Computed values

compound & symmetry & functional & result & observed \\
\hline
CIn$_2$Sn & P6$_3$/mmc & DFT-PBEsol & energy of formation 0.62 eV/atom & - \\
hcp indium metal & P6$_3$/mmc & WC & volume 26.0 Å³/atom & In (I4/mmm): volume 25.49 Å³/atom (diffraction) \\